First-principles data

## cubic Pt1 Zr3 (space group Pm-3n)
MS2 results
heat of formation: -0.57 eV atom⁻¹

## cubic Mg2 Y1 (space group Fd-3m)
GGA-PBEsol results
heat of formation: -0.08 eV atom⁻¹
experiment: Mg2 Y1 (P63/mmc): formation enthalpy -42.61 kJ/mol (calorimetry)

## orthorhombic Au1 Nb3 Ta1 (space group Cmmm)
r2SCAN+SOC results
remark: doubtful: it includes the strain energy of another functional's geometry
heat of formation: -0.10 eV atom⁻¹

## tetragonal La1 Ni1 P2 Ru1 (space group I-4m2)
r2SCAN-L results
heat of formation: -0.98 eV atom⁻¹

## triclinic K4 Ni1 P2 S8 (space group P-1)
LDA results
heat of formation: -0.96 eV atom⁻¹

## tetragonal Sn1 Te3 (space group P4/mmm)
PET-OMAD-S (machine-learned potential) results
heat of formation: -0.13 eV atom⁻¹

## tetragonal Cu1 Pd1 Pt1 Ta1 (space group I-4m2)
GGA-PBEsol results
heat of formation: -0.40 eV atom⁻¹

## Sn3PbTe4 (space group Pm-3m)
SG4 results
heat of formation: -0.31 eV atom⁻¹

## hexagonal ordered PbSe0.5Te0.5 (space group P-6m2)
GGA-PBEsol results
heat of formation: -0.32 eV atom⁻¹

## SnSb2O6 (space group C2/c)
r²SCAN results
heat of formation: -1.45 eV atom⁻¹

## monoclinic As1 Au2 Ba1 Ca1 P1 (space group C2/m)
GGA-PBEsol results
heat of formation: -0.93 eV atom⁻¹

## monoclinic Hg1 Pb2 Sn2 Te5 (space group Cm)
rev-vdW-DF2 results
heat of formation: -0.36 eV atom⁻¹

## cubic Ag4 Mg1 Sn1 (space group F-43m)
LDA results
heat of formation: -0.07 eV atom⁻¹

## hexagonal C1 Nb1 Sn1 Ti1 (space group P-6m2)
rMS-RPBEl results
heat of formation: -0.65 eV atom⁻¹

## Ca2Pd4SiGeSb2 (space group Amm2)
vdW-DF-cx results
remark: doubtful: it includes the strain energy of another functional's geometry
heat of formation: -0.72 eV atom⁻¹

## SrCu3SO3 (space group Pm)
MACE-MPA-0 (machine-learned potential) results
heat of formation: -0.98 eV atom⁻¹

## tetragonal Cd1 Na1 S4 Sn1 Tl1 (space group I-4)
HSE results
heat of formation: -0.71 eV atom⁻¹

## HfTiB4 (space group Immm)
BEEF-vdW results
heat of formation: -1.01 eV atom⁻¹

## hexagonal Ge1 Hf1 Pd1 (space group P-6m2)
PET-OMat-S (machine-learned potential) results
heat of formation: -0.74 eV atom⁻¹

## tetragonal Mg1 Si1 Te4 Tl2 (space group I-42m)
r²SCAN results
heat of formation: -0.49 eV atom⁻¹

## orthorhombic As3 B1 Ga3 N1 (space group Pmm2)
r²SCAN results
heat of formation: -0.15 eV atom⁻¹

## orthorhombic Fr1 O2 Pd1 (space group Cmcm)
r2SCAN+D3(BJ) results
heat of formation: -0.89 eV atom⁻¹

## NiWSe4 (space group P2/c)
BEEF-vdW results
heat of formation: -0.12 eV atom⁻¹

## tetragonal Au5 Ge1 In1 (space group P4/mmm)
WC results
remark: doubtful: it includes the strain energy of another functional's geometry
heat of formation: 0.00 eV atom⁻¹

## triclinic C4 Ge1 Pb1 Si3 Sn1 (space group P1)
LAK results
remark: doubtful: it includes the strain energy of another functional's geometry
heat of formation: 0.48 eV atom⁻¹

## rhombohedral As1 N1 Ti2 (space group R3m)
r2SCAN+SOC results
heat of formation: -1.41 eV atom⁻¹

## monoclinic Ag1 Cd2 In1 Se4 (space group Cm)
r²SCAN results
heat of formation: -0.63 eV atom⁻¹

## tetragonal Au1 Ga1 Hg2 S4 (space group I-42m)
BLYP results
heat of formation: -0.36 eV atom⁻¹

## orthorhombic Hg1 Pb2 S4 Sn1 (space group Pmm2)
PET-MAD-S 1.6 (machine-learned potential) results
heat of formation: -0.47 eV atom⁻¹

## CoNi4 (space group Immm)
r²SCAN results
heat of formation: -0.01 eV atom⁻¹

## La3NOSe2 (space group C2/m)
GGA-PBEsol results
heat of formation: -2.32 eV atom⁻¹

## orthorhombic Mo2 Si6 V1 (space group C222)
PET-OMat-S (machine-learned potential) results
heat of formation: -0.47 eV atom⁻¹